LiBSe2 in I-42d (-1% uniaxial strain parallel to [001]) was studied in DFT (LDA), where its volume equals 17 A^3/atom.
Within r2SCAN+SOC, Zr2AgNi3In2 in P-4m2 (+1.5% uniaxial strain parallel to [001]) is found to have an electronic density of states near the Fermi level (within about 0.2 eV) of 0.636 states/eV per atom.
CuInGaTe4 in P222 was studied in TASK, where its calculated bandgap energy equals 0.0 eV.
ordered Ga0.8Al0.2P in I-4m2 (at 6 GPa) was studied in DD-r2SCANH (remark: doubtful), where its n(193 nm) equals 2.188.
Within SevenNet-0+D3(BJ) (machine-learned potential), CdSbO2F in P2_1/m is found to have a formation energy per atom of -1.6 eV atom⁻¹.
MgV2P2O10 in C2/m was studied in HSE12s, where its calculated bandgap energy equals 4.5 eV.
Sr2Ag2PtO2Se2 in I4/mmm was studied in MACE-MPA-0 (machine-learned potential) (remark: doubtful: it relaxed to a cell whose proportions differ from the given one's by over 8%), where its elastic tensor component C44 equals 20.32 GPa, its ν_VRH equals 0.371, its longitudinal wave velocity of the polycrystalline aggregate equals 3.481 km/s, its vt (polycrystal) equals 1.577 km/s and its Debye temperature ΘD from the average sound velocity equals 198.2 K.
Within DFT-PBEsol, trimanganese silicide (Mn3Si) in Pm-3m is found to have an elastic tensor component C12 of 219.4 GPa, an elastic tensor component C44 of 158.2 GPa, a maximum spin magnetic moment on a single atom of 1.597 Bohr magnetons, a ν_VRH of 0.354, a longitudinal wave velocity of the polycrystalline aggregate of 6.816 km/s and a vt (polycrystal) of 3.239 km/s. Measurements on Mn3Si (DO3, Fm-3m) find an ordered moment of 1.7 μB (for Mn, B site, neutron diffraction).
tetragonal calcium titanate in I4/mcm (+1.5% uniaxial strain parallel to [110]) was studied in AM05 (remark: doubtful), where its conduction-band effective mass equals 0.74 mₑ.
Within SevenNet-l3i5 (machine-learned potential), ZrFeS2 in Pmma (remark: not the ground state) is found to have a volume of 17 A^3/atom.
ordered MgSn0.5Si0.5N2 in I-42m (+1% uniaxial strain parallel to [001]) was studied in DFT-r2SCAN, where its 50th-percentile optical transition energy equals 7.661 eV, its strain energy equals 0.592 meV atom⁻¹ and its stress along the uniaxial loading direction (positive for tension) equals 1.749 GPa.
Within WC, Ni3AuSe in Pm-3m is found to have an electronic density of states near the Fermi level (within about 0.2 eV) of 0.548 states/eV per atom, an elastic tensor component C11 of 309.5 GPa, an elastic tensor component C12 of 38.83 GPa and an elastic tensor component C44 of -13.05 GPa.
Al2CuAgO4 in P-6m2 was studied in mBJ (remark: doubtful), where its hole effective mass mh* harmonically averaged over directions equals 6.830 mₑ.
Within DFT-PBEsol, Ga2Al5P7 in R3m is found to have a calculated lowest direct bandgap of 1.932 eV.
LiScHf2O6 in R3 was studied in DFT-PBEsol, where its lowest zone-center optical phonon frequency (negative if imaginary) equals 144.3 cm^-1, its one-third of the trace of the high-frequency dielectric tensor equals 4.479, its direction-averaged n(0) equals 2.116 and its optical birefringence (extraordinary minus ordinary) equals -0.048.
K2Cu in P6/mmm was studied in LAK, where its volume equals 37 A^3/atom.
Within HLE16, Mg3Hg3Se5Te in P3m1 is found to have a conduction-band effective mass of 0.12 mₑ.
Within SOGGA, manganese(III) chloride (MnCl3) in R-3 is found to have a net spin moment of 1.0 Bohr magnetons per atom.
VZr2S3Se3 in R3 was studied in rev-vdW-DF2, where its net spin moment equals 0.1 Bohr magnetons per atom.
Cr3PtN in P-4m2 was studied in OFR2, where its electronic density of states near the Fermi level (within about 0.4 eV) equals 0.861 states/eV per atom and its maximum spin magnetic moment on a single atom equals 2.421 Bohr magnetons.
NbS2 in R-3m was studied in HISS, where its calculated bandgap energy equals 0.0 eV. When NbS2 (phase not stated) is measured, the band gap is 0 eV (a metal, no gap).
CaAl2P2 in R-3m (using the CaAl2As2 cell parameters) was studied in DFT-HSE06, where its calculated lowest direct bandgap equals 1.724 eV.
Within DFT-r2SCAN, ordered In0.75Ga0.125Al0.125N in P3m1 (+2.4% biaxial strain in (0001), no Poisson relaxation) is found to have a hole effective mass mh* harmonically averaged over directions of 0.187 mₑ, a strain energy of 17.18 meV atom⁻¹ and an avg. in-plane stress (+ = tension) of 7.887 GPa.
Au2GaGe2 in Cmc2_1 was studied in HSEsol, where its volume equals 20 A^3/atom.
Ba2CaAu in Pmmn ((100) biaxial strain, ε = -2.4%) was studied in DFT-r2SCAN, where its d_max from Ca to its first coordination shell equals 2.952 Å and its out-of-plane strain normal to (100) equals 2.162 %.
Within DFT-HSE06, RbCd4P2Bi in R-3m is found to have a calculated bandgap energy of 0.0 eV.
SrPdCu4 in P-6m2 ((0001) biaxial strain, ε = +0.75%) was studied in N12 (remark: doubtful: the k-mesh, or the interpolation on it, may be too coarse), where its electronic density of states near the Fermi level (within about 0.2 eV) equals 0.304 states/eV per atom.
BaGe2Te3 in P-3m1 was studied in B1WC, where its calculated lowest direct bandgap equals 1.687 eV.
Within DFT (LDA), TaPt7 in Fm-3m (remark: doubtful: it includes the strain energy of another functional's geometry) is found to have a formation energy per atom of -0.3 eV atom⁻¹.
Within SOGGA, Pt3Ni4Ge4 in P3m1 (+1.6% uniaxial strain parallel to [0001]) is found to have a calculated bandgap energy of 0.0 eV.
Within DFT (LDA), Sn2Sb2Te5 in P-3m1 (remark: doubtful: it includes the strain energy of another functional's geometry) is found to have a formation energy per atom of -0.2 eV atom⁻¹.
pyrochlore-type lanthanum zirconate was studied in DFT-PBEsol, where its volume equals 14 A^3/atom. When it is measured, the volume is 14.26 Å³/atom (diffraction).